orthorhombic PbSiC (#44) by r2SCAN+D3(BJ) => cell volume per atom 18.8 Å3/atom
Sr2AgAl (Amm2) by DFT (LDA) => cell volume per atom 30.2 Å3/atom
tetragonal LiAlI4 (#82), -0.5% biaxial strain in the (100) plane by Hartree-Fock+SOC => cell volume per atom 51.7 Å3/atom
W2Au3Zn (P4/mmm) by optB86b-vdW => cell volume per atom 16.1 Å3/atom
monoclinic Pb2Cd2S3Te (#6), +4.5% uniaxial strain along [010] by SevenNet-0 (machine-learned potential) => cell volume per atom 32.0 Å3/atom
LaCuSi2 (R-3m) by AM05 => cell volume per atom 18.5 Å3/atom
wurtzite InSb (#186), -0.75% uniaxial strain along [0001] by DFT-HSE06 => cell volume per atom 34.9 Å3/atom [observed: unstrained InSb (F-43m): volume = 34.12 Å³/atom (diffraction)]
Zr3S4Te2 (P3m1) by DFT (LDA) => cell volume per atom 23.4 Å3/atom
triclinic CF5NS2 (#2), at 3 GPa by r2SCAN+D3(BJ) => cell volume per atom 12.6 Å3/atom [observed: CF5NS2 (P-1) at ambient pressure: volume = 15.72 Å³/atom (diffraction)]
orthorhombic BaCdAu2Ag (#22) by DFT-r2SCAN => cell volume per atom 24.9 Å3/atom
orthorhombic BaLaAgS3 (#63) by DFT-r2SCAN => cell volume per atom 26.4 Å3/atom
tetragonal AuAl4Si (#123) by DFT-PBEsol => cell volume per atom 17.9 Å3/atom
tetragonal CSi7 (#121) by PET-MAD-S 1.6 (machine-learned potential) => cell volume per atom 17.1 Å3/atom
tetragonal CaNiPdSi2 (#119) by MS-B86bl => cell volume per atom 16.5 Å3/atom
trigonal Ga3AlN2As2 (#156) by PET-OMat-S (machine-learned potential) => cell volume per atom 16.9 Å3/atom
orthorhombic Ba2Zn4Bi3P (#21), +3% biaxial strain in the (001) plane by SOGGA => cell volume per atom 25.8 Å3/atom
monoclinic CdSnSiO5 (#15), at 4 GPa by r2SCAN+D3(BJ)-ATM => cell volume per atom 11.7 Å3/atom
trigonal Ge3Sn (#156) by DFT-r2SCAN => cell volume per atom 25.8 Å3/atom
monoclinic Pd5Sn (#5) by DFT-r2SCAN => cell volume per atom 15.6 Å3/atom
tetragonal SrZnF4 (#88) by DFT-r2SCAN => cell volume per atom 14.4 Å3/atom [observed: volume = 14.42 Å³/atom (diffraction)]
cubic Nb3Rh (#223), +2% biaxial strain in the (111) plane by MS1 => cell volume per atom 17.2 Å3/atom [observed: unstrained Nb3Rh (Pm-3n): volume = 16.73 Å³/atom (diffraction)]
rhombohedral Cd2InBiO6 (#146) by vdW-DF-cx => cell volume per atom 13.8 Å3/atom
Ca2Rh3In (R-3m) by r2SCAN+D3(BJ) => cell volume per atom 18.8 Å3/atom
orthorhombic Ti3GaC (#63) by DFT-HSE06 => cell volume per atom 13.9 Å3/atom